DFT results

| Crystal | Symmetry | Case | Method | Remark | Result | measured |
|---|---|---|---|---|---|---|
| hexagonal Hf7Sn2N6 | P-6m2 | - | r²SCAN | - | bulk modulus B 184 GPa | - |
| AlB2-type CrB2 | P6/mmm | - | a learned potential, on slabs that it relaxed and DFT didn't | - | area-weighted surface energy of the Wulff shape (MLIP-relaxed slabs, no DFT relaxation) 2.06 J m⁻²; area fraction of the dominant facet family in the Wulff shape (MLIP-relaxed slabs, no DFT relaxation) 82 %; flatness of the Wulff construction from slabs optimized with a machine-learned interatomic potential and not with DFT 1.09; elongation of the Wulff construction from slabs optimized with a machine learning interatomic potential but not with DFT 1; equilibrium morphology sphericity (slabs optimised by ML potential, not by DFT) 0.89 | - |
| orthorhombic rhodium | Cmcm | - | r²SCAN | - | surface energy weighted by Wulff facet area fractions 2.39 J m⁻²; dominant facet family's share of the equilibrium crystal shape (ECS) area 16 %; ECS flatness 1.03; elongation of the equilibrium morphology 1.01; equilibrium morphology sphericity 0.96; formation energy at a particle size of 5 nm 0.336 eV/atom | - |
| Mg8Ag7Bi | P4/mmm | - | r²SCAN | - | calculated density 6.29 g/cm3; energy above the convex hull of competing phases 37 meV/atom; E_coh per atom 2.44 eV/atom; DOS at the Fermi level 0.27 per eV per atom | - |
| orthorhombic W2OsRh3 | Pmn21 | - | r²SCAN | - | net magnetic moment μ 0.0 μB/atom | - |
| rhombohedral Sc3InO6 | R3 | - | r²SCAN | without LO-TO splitting | highest optical phonon frequency at Γ 642 cm⁻¹ | - |
| monoclinic aluminum chromate | P21/c | - | r²SCAN | - | net magnetic moment μ 0.0 μB/atom | - |
| orthorhombic SrIrSi4(100) surface | Pmma | - | GGA-PBEsol | - | surface energy σ 0.6 J m⁻² | - |
| rhombohedral BiSbTeSe2 | R3m | - | r2SCAN+rVV10 | - | modulus of elasticity in shear 21 GPa; elastic modulus (E) 51 GPa | - |
| hexagonal aluminum diboride(0001) surface | P6/mmm | - | GGA-PBEsol | - | E_vac − E_F 4.8 eV | - |
| hexagonal Pt2PbTe | P-6m2 | - | r²SCAN | - | calculated density 13.62 g/cm3; E_coh per atom 4.38 eV/atom; DOS at the Fermi level 0.479 per eV per atom | - |
| tetragonal Fe2VAl | I4/mmm | - | HSE | - | computed band gap E_g 1.1 eV | - |
| tetragonal lanthanum sulfide | I-42d | - | r2SCAN+rVV10 | - | cell volume per atom 25 Å³ per atom | La2S3 (Pnma): volume 25.78 Å³/atom (diffraction) |
| monticellite (calcium magnesium orthosilicate) | Pnma | - | PBE0 | - | net magnetic moment μ 0.0 μB/atom | - |
| orthorhombic Ti6SiN4 | Cmcm | - | r²SCAN | - | cell volume per atom 11 Å³ per atom | - |
| tetragonal Th10Pt8Sn5 | I4/mcm | - | r²SCAN | - | net magnetic moment μ 0.0 μB/atom | - |
| monoclinic In2P3N7 | C2 | - | r²SCAN | - | cell volume per atom 12 Å³ per atom | - |
| tetragonal ZrNbN2 | P4/nmm | - | r²SCAN | - | net magnetic moment μ 0.0 μB/atom | - |
| triclinic NaLi2Mg6Ga3Te12 | P1 | - | r2SCAN+rVV10 | - | E_f -0.8 eV/atom | - |
| hexagonal TbAu2TlAs2(0001) surface | P63/mmc | - | r²SCAN | - | E_vac − E_F 3.5 eV | - |
| orthorhombic ScSeBr | Pmmn | - | DD-r2SCANH with spin-orbit coupling | - | computed band gap E_g 2.7 eV | - |
| rhombohedral Bi6MoO12 | R-3 | - | r²SCAN | - | net magnetic moment μ 0.0 μB/atom | - |
| Cu2MgSnS4 | I-42m | (001) surface | r2SCAN+rVV10 | - | ionisation energy 5.2 eV | - |
| hexagonal Nd3ZnAlO7 | P63 | - | r²SCAN | - | modulus of elasticity in shear 59 GPa; elastic modulus (E) 155 GPa | - |
| Tc33Ni9Pd22 | P-6m2 | - | r²SCAN | the magnetic order is undecided | net magnetic moment μ 0.0 μB/atom | - |
| rhombohedral ordered Ba0.5Ca0.5Te | R-3m | - | r2SCAN+rVV10 | - | cell volume per atom 37 Å³ per atom | - |
| orthorhombic NiPd5Zn2 | Pmmm | - | r²SCAN | - | cell volume per atom 14 Å³ per atom | - |
| trigonal B17PN18 | P3m1 | - | HSE06+D3 | - | computed band gap E_g 4.0 eV | - |
| rhombohedral Ag15Hg2Al15O32 | R-3m | - | HSE | - | computed band gap E_g 2.2 eV | - |
| tetragonal BaLa5AlSiN2 | P4/mmm | - | r²SCAN | - | computed band gap E_g 0.0 eV | - |
| γ-gallium selenide | R3m | - | vdW-DF-cx | - | cell volume per atom 24 Å³ per atom | GaSe (P63/mmc): volume 24.24 Å³/atom (diffraction) |
| TiSb2O6(OH)2 | C2/m | - | r2SCAN+rVV10 | - | bulk modulus B 110 GPa | - |